First-principles data

Crystal	Symmetry	Theory	Remark	Result	expt.
Th3P4-type La3Se4	-	revTPSS	-	unit-cell edge length a 9.038 angstrom	a = 9.048 Å (diffraction)
Hg3AsS4Cl	P63mc, no. 186	RPBE	it relaxed far from the starting structure	unit-cell edge length a 7.623 angstrom; c-axis lattice parameter 12.757 angstrom	a = 7.45, c = 9.022 Å (single crystal, 293 K, single-crystal X-ray diffraction)